Calculated properties

In the lab, MgS (Fm-3m) shows a volume of 17.61 Å³/atom (diffraction). We ran revPBE on cubic MgS in F-43m and found that its average volume per atom is 24 Å^3/atom.

When L11 NiCu (biaxial ε_∥ = +2%, (0001) plane) is calculated with DFT (LDA), the Fermi-surface average of v_F is 3.336 10⁵ m/s and the largest atomic spin magnetic moment is 0.000 μ_B.

We ran rev-vdW-DF2 on WHfS4 in P-6m2 and found that its mass per unit volume is 6.880 g/cc, its ⟨d_NN⟩ is 2.484 Å, its unit-cell parameter a is 3.336 Å, its c lattice constant is 12.28 Å and its mean Hf-site bond distance (CN = 6) is 2.514 Å.

We ran DFT (r2SCAN) on cubic GaSb in Fm-3m and found that its electronic density of states near the Fermi level (within about 0.2 eV) is 0.560 states/eV per atom and its Fermi-surface average of v_F is 11.54 10⁵ m/s.